Simulation summary

Q: What does r2SCAN meta-GGA give for Li8In3 (R-3m)?
A: The volumetric mass density is 3.28 g/cm³, the energy relative to the most stable decomposition products is 6 meV per atom, the cohesive energy per atom is 2.11 eV atom⁻¹ and the DOS at EF is 0.36 per eV per atom.

Q: What does r2SCAN meta-GGA give for Cu3AuIn (Pnma)?
A: The modulus of elasticity in shear is 27 GPa and the elastic modulus (E) is 76 GPa.

Q: What does r2SCAN meta-GGA give for the MgAl2GeN4 (110) surface (I-42m) (remark: from the mean of two faces 0.8 eV apart)?
A: The electron affinity Eea calculated with a semilocal XC functional is 2.20 eV and the ionization potential (semilocal DFT) is 6.15 eV.

Q: What does the study of a defect (r2SCAN+rVV10, against HSE06's band edges) give for interstitial Br in BiSb3Te6 (R-3m)?
A: The ΔHf of the defect at EF = E_VBM + Eg/2 in its most favorable growth limit is 2.05 eV and the ΔEf of the interstitial (EF at mid-gap, μ of the pure element) is 0.97 eV.

Q: What does a search for surface states (r2SCAN) give for orthorhombic MgSiN2 (remark: may differ on a face or cut of like energy)?
A: The calculated energy depth to which empty surface states extend into the bandgap is 1.30 eV, the calculated in-gap extent of occupied surface states above the bulk VBM is 0.76 eV and the calculated portion of the bandgap spanned by surface states is 2.06 eV.

Experimentally, Ba6Ru3O12Cl2 (P-3m1) has a volume of 18.99 Å³/atom (diffraction).
Q: What does r2SCAN meta-GGA give for Ba6Ru3O12Cl2 (P-3m1)?
A: The volume is 19.3 Å³/atom.

Task: estimate the HSE06 hybrid DFT result for Mg8Ir7VF48 (R-3).
Answer: calculated energy gap 2.14 eV

Task: estimate the the study of adsorption in HSE06+D4 (starting from r2SCAN's structures) result for the TbCrTeO6 (10-12) surface (P-31c).
Answer: ΔE_ads(CO) at the HSE06-D4 level -0.75 eV

Task: estimate the r2SCAN meta-GGA result for KAlSb4 (Pnma).
Answer: volumetric mass density 4.53 g/cm³, energy relative to the most stable decomposition products -32 meV per atom and cohesive energy per atom 2.76 eV atom⁻¹

Task: estimate the r2SCAN meta-GGA result for Li3FeN2 (Ibam).
Answer: volume 9.2 Å³/atom

Q: What does r2SCANh give for Ti15OsS32 (C2/m) (remark: the magnetic order is undecided)?
A: The magnetic moment is 0.04 Bohr magnetons per atom.

In experiments on CaTiO3 (Pnma), the formation enthalpy is -1660.6 kJ/mol, or -3.4422 eV/atom (298 K).
Task: estimate the HSE06 hybrid DFT result for CaTiO3 (Amm2).
Answer: ΔHf -3.25 eV atom⁻¹

Task: estimate the r2SCAN meta-GGA result for the Fe2CoB2 (131) surface (Cmmm).
Answer: work function φ 4.44 eV

Task: estimate the r2SCAN+rVV10 result for Lu2WO6 (P2/c).
Answer: volumetric mass density 9.85 g/cm³, energy relative to the most stable decomposition products -59 meV per atom and cohesive energy per atom 7.19 eV atom⁻¹

Q: What does r2SCAN meta-GGA give for ordered Hf0.25Zr0.75 (P6_3/mmc)?
A: The bulk modulus B0 is 99 GPa.

Task: estimate the r2SCAN+rVV10 result for TiSn(BO3)2 (R-3).
Answer: volumetric mass density 4.29 g/cm³, energy relative to the most stable decomposition products 69 meV per atom and cohesive energy per atom 6.35 eV atom⁻¹

Task: estimate the r2SCAN meta-GGA result for the (02-21) surface of Ti3MoIr2 (P-3m1).
Answer: work function φ 3.92 eV

Q: What does r2SCAN meta-GGA give for the (121) surface of GdAlO3 perovskite (Pnma)?
A: The ionization potential (IP) is 6.63 eV.

Task: estimate the r2SCAN meta-GGA result for Cu2MgSiSeS3 (Cm).
Answer: volumetric mass density 3.81 g/cm³, energy relative to the most stable decomposition products 14 meV per atom and cohesive energy per atom 3.98 eV atom⁻¹

Q: What does r2SCAN meta-GGA give for La2SiO4(CN2) (P2_1/c)?
A: The bulk modulus B0 is 95 GPa.

Task: estimate the r2SCAN+U result for Fe2Te4O11 (P2_1/c).
Answer: maximum local magnetic moment 3.96 Bohr magnetons, magnetisation μ0M 0.00 T and ferromagnetic stabilization energy relative to the lowest competing magnetic order -18 meV per magnetic atom

Q: What does the study of doping limits (r2SCAN, against HSE06's band edges) give for delafossite LaCuO2?
A: The p-type doping limit relative to the valence band maximum is 0.48 eV.

Q: What does HSE06 hybrid DFT give for ordered In0.75Al0.25P (I-42m)?
A: The magnetic moment is 0.00 Bohr magnetons per atom.

Q: What does r2SCAN meta-GGA give for Hf4CuSi4 (C2/m)?
A: The calculated energy gap is 0.00 eV.